antimony chloride oxide (No. 11) by r²SCAN+D4 => volume per atom 22.4 Å³ per atom [observed: SbOCl (P21/c): volume = 22.66 Å³/atom (diffraction)]
ScPd₂Ge (No. 225) by r2SCAN => volume per atom 16.0 Å³ per atom